DFT results

[LDA (VWN)] Hf2Si2SeS in P4mm: computed band gap = 0.0 eV
[DFT (r2SCAN)] MgPd2Cu in Fm-3m: density of states within about 0.2 eV of the Fermi energy = 0.172 states/eV per atom, average v_F = 10.09 10⁵ m/s, isotropically averaged Drude plasma energy = 5.749 eV, ρ_0λ averaged over transport directions = 15.31 10⁻¹⁶ Ω m²
[hybrid DFT (HSE06)] CuAuCo in P3m1: lowest Γ-point phonon frequency excluding acoustic modes (imaginary reported as negative) = 71.07 cm^-1
[DFT (r2SCAN)] Ge3Si7 in R3m, +1.5% biaxial strain in the (0001) plane, other dimensions held (remark: without LO-TO splitting): highest optical phonon frequency at Γ = 491 cm^-1; vs expt.: Ge3Si7 (alloy, Fd-3m): highest zone-centre phonon = 499 cm⁻¹ (film, Raman)